| Crystal | Space group | System | Functional | Volume [Å³/atom] | measured |
|---|---|---|---|---|---|
| Ta2Ni3P | P6_3/mmc, No. 194 | - | r2SCAN meta-GGA | 13 | - |
| Pb2(HF2)(PF6)F2 | P-1 | - | r2SCAN+rVV10 | 13 | - |
| Ce2Sb | I4/mmm, No. 139 | - | r2SCAN meta-GGA | 31 | volume 30.65 Å³/atom (293 K, diffraction) |
| TlAg3O3 | I4_132, No. 214 | - | r2SCAN meta-GGA | 20 | - |
| Ba2AuAlGe2 | Pmma | - | GGA-PBE | 29 | - |
| FeB-type YNi | Pnma | - | GGA-PBE | 20 | volume 20.34 Å³/atom (diffraction) |
| Li3ScIr2Sb2 | I-42d, No. 122 | - | r2SCAN meta-GGA | 16 | - |
| Li3AlP2 | Cmce | - | r2SCANh | 16 | - |
| Cs2AuSn | I-42m, No. 121 | - | GGA-PBE | 55 | - |
| NaTa2NbO6 | Immm, No. 71 | without spin polarization | r2SCAN meta-GGA | 12 | - |
| Na4CuNiS4 | P-1, No. 2 | - | r2SCAN meta-GGA | 20 | - |
| Al3PS3 | Cm, No. 8 | - | r2SCAN+rVV10 | 21 | - |